[r2SCAN] Co3GaC [Pm-3m]: K0 = 220 GPa
[r2SCAN] Na3AgS2 [Ibam]: K0 = 32 GPa
[r2SCAN] Sc2Pt3Si2 [Pbam]: K0 = 179 GPa
[r2SCAN] BaPd3Hg2 [P6/mmm]: K0 = 88 GPa
[r2SCAN] magnesium tantalate [Pbcn]: K0 = 156 GPa [lab value: MgTa2O6 (P42/mnm): bulk modulus = 205.8 GPa (powder, high-pressure synchrotron X-ray diffraction)]
[r2SCAN] Sc4V23GaGe24 [C2]: K0 = 141 GPa
[r2SCAN+D4] Sb8S3 [R-3m]: K0 = 35 GPa
[r2SCAN] LuZn3N3 [P63/mmc]: K0 = 163 GPa
[r2SCAN] Ba24Sn7RuO40 [C2]: K0 = 45 GPa
[r2SCAN] Sc4As3S [R-3m]: K0 = 93 GPa
[r2SCAN] Ti3CuGa2 [Cmmm]: K0 = 126 GPa
[r2SCAN] Cs3BiSe3 [P213]: K0 = 11 GPa